First-principles data

crystal	space group	system	method	remark	result	experimental value
VMo	Cmmm	-	PET-OMAD-S (machine-learned potential)	-	shear modulus (VRH average) 61.57 GPa; VRH Young's modulus 168.7 GPa; Poisson's ratio (Voigt–Reuss–Hill average) 0.370; polycrystalline longitudinal sound velocity 5.879 km/s; vt (polycrystal) 2.669 km/s; elastic Debye temperature θD 370.7 K	-
WPtAgAl	F-43m	-	r²SCAN	-	average DOS within approximately ±0.2 eV of the Fermi level 1.105 states/eV per atom; Fermi-surface average of vF 2.070 10⁵ m/s	-
Cs2KRhH6	Fm-3m	-	MACE-MPA-0 (machine-learned potential)	-	shear modulus (VRH average) 12.47 GPa; VRH Young's modulus 32.76 GPa; single-crystal elastic constant C11 41.28 GPa; single-crystal elastic constant C12 23.27 GPa; single-crystal elastic constant C44 15.51 GPa; Poisson's ratio (Voigt–Reuss–Hill average) 0.314	-
KInO2	P-3m1	-	MS2	-	mean atomic volume 15 Å³ per atom	-
Fr6Se2IBr	P-6m2	-	PBEsol	-	electron effective mass 0.27 mₑ	-
LiAgIn2	Fm-3m	-	vdW-DF	-	mean atomic volume 22 Å³ per atom	-
Pd2Au7	P-31m	-	PET-OMat-S (machine-learned potential)	-	single-crystal elastic constant C44 19.48 GPa; Poisson's ratio (Voigt–Reuss–Hill average) 0.430; polycrystalline longitudinal sound velocity 3.174 km/s; vt (polycrystal) 1.111 km/s; elastic Debye temperature θD 145.4 K	-
HfTiZnGa	I-4m2	-	rev-vdW-DF2	-	mean atomic volume 17 Å³ per atom	-
BaMgAu2	R-3m	-	AM05	-	minimum optical phonon frequency ω_min at the Γ point (imaginary modes negative) 71.13 cm-1	-
Zr2FeRh	P4/mmm	-	PBEsol	-	compression modulus 170 GPa	-
Rb2TeSOF4	Cm	-	r²SCAN	-	mean electronic dielectric constant ε∞ 2.497; isotropically averaged refractive index n(λ → ∞) 1.580	-
In2B2AsP3	Pm	-	HSE06	-	computed minimum vertical band gap 0.790 eV	-
Fe2GaV	Fm-3m	-	PET-MAD-S 1.6 (machine-learned potential)	-	mean atomic volume 11 Å³ per atom	-
Ga4AsPSb2	I-4	uniaxial [100] strain of +1.5%	LDA	without LO-TO splitting	highest phonon wavenumber at q = 0 (without LO–TO splitting) 346 cm-1	-
Ta3W4Ru	Pmm2	-	PBEsol	without LO-TO splitting	highest phonon wavenumber at q = 0 (without LO–TO splitting) 249 cm-1	-
Li2Be2PAs	P-6m2	-	N12	-	electron effective mass 0.22 mₑ	-
PbCdSn2Se4	P2/m	uniaxial [100] strain of +0.75%	PBEsol	-	minimum optical phonon frequency ω_min at the Γ point (imaginary modes negative) 34.96 cm-1	-
Al6P2AsSb3	P3m1	+3% biaxial strain parallel to (11-20), zero out-of-plane strain	r²SCAN	-	minimum optical phonon frequency ω_min at the Γ point (imaginary modes negative) 38.79 cm-1	-
LaCO	C2/m	-	HSE06	-	computed minimum vertical band gap 4.499 eV	-
D1a WNi4	-	uniaxial [110] strain of +1.2%	PET-OMAD-S (machine-learned potential)	-	minimum optical phonon frequency ω_min at the Γ point (imaginary modes negative) 172.2 cm-1	-
Mo2Rh3Ni	P-6m2	-	PET-OMat-S (machine-learned potential)	-	shear modulus (VRH average) 94.16 GPa; VRH Young's modulus 248.0 GPa; single-crystal elastic constant C11 340.8 GPa; single-crystal elastic constant C12 168.0 GPa; single-crystal elastic constant C13 154.7 GPa; single-crystal elastic constant C33 401.5 GPa	-
YBS3	C2/m	(001) in-plane biaxial strain of +1.5%	PET-OMAD-S (machine-learned potential)	-	minimum optical phonon frequency ω_min at the Γ point (imaginary modes negative) 98.94 cm-1	-
Ti4CoIrAl4	P-1	-	v2-sregTM	-	total magnetic moment per atom 0.2 μB/atom	-
Sn3S5Te	P31m	-	r2SCAN+rVV10	doubtful	orientationally averaged effective hole mass (harmonic average) 0.986 mₑ	-
Ca3BBiO3	P63/mmc	-	PBEsol	-	compression modulus 62 GPa	-
double perovskite Ba2MgWO6	Fm-3m	-	PBEsol	-	mean atomic volume 13 Å³ per atom	volume = 13.32 Å³/atom (diffraction)
Al2AsSb	P-4m2	-	SCAN	-	formation enthalpy -0.4 eV atom⁻¹	-
Sr6SnPbNF	F-43m	-	SG4	-	formation enthalpy -1.1 eV atom⁻¹	-
W2O2IBr3	P1	-	LDA	-	average DOS within approximately ±0.2 eV of the Fermi level 0.279 states/eV per atom	-
CaLi2InS4	I-42m	-	PET-MAD-S 1.6 (machine-learned potential)	without LO-TO splitting	highest phonon wavenumber at q = 0 (without LO–TO splitting) 395 cm-1	-
Bi3SbS4O4	Amm2	-	HSE06	doubtful: the cell and its end members may not have kept one structure	ΔE_mix vs. I4/mmm BiSO and I4/mmm SbSO -8.107 meV per atom	-
SrCaCuGa	R3m	-	PBEsol	-	average DOS within approximately ±0.2 eV of the Fermi level 0.805 states/eV per atom; Fermi-surface average of vF 3.521 10⁵ m/s; shear modulus (VRH average) 11.02 GPa; VRH Young's modulus 28.66 GPa; single-crystal elastic constant C11 59.98 GPa; single-crystal elastic constant C12 21.16 GPa	-